| Crystal | Symmetry | Case | expt. | Method | Result |
|---|---|---|---|---|---|
| Mn3Al10 | P63/mmc | - | - | r2SCAN | shear modulus μ 70 GPa; elastic modulus 171 GPa |
| Rb3W2N5 | I41 | - | - | r2SCAN | shear modulus μ 16 GPa; elastic modulus 42 GPa |
| ScGa24Al7N32 | P1 | - | - | r2SCANh | theoretical E_g (with SOC) 3.67 eV; theoretical density 5.47 g cm⁻³; energy above the convex hull of competing phases 20 meV/atom |
| BiZr4Te3 | Pmmn | - | - | r2SCAN | shear modulus μ 28 GPa; elastic modulus 67 GPa |
| La4Sb3 | I-43d | - | volume 31.89 Å³/atom (diffraction) | r2SCAN+rVV10 | atomic volume 32.3 Å^3/atom |
| Sm3Cu4Sn4 | Immm | - | - | r2SCAN | theoretical density 8.39 g cm⁻³; energy above the convex hull of competing phases -20 meV/atom; DOS at the Fermi level 0.20 per eV per atom |
| Fe2Co5 | C2/m | dilute Os solute | - | r2SCAN | enthalpy of solution of Os 0.74 eV; solution enthalpy ΔH_sol of Os at the solid solubility limit 0.74 eV; change in crystal volume on incorporating a single osmium impurity 4.2 Å3 |
| Ag2HgGeS4 | Pc | - | - | r2SCAN | theoretical bandgap energy 0.87 eV |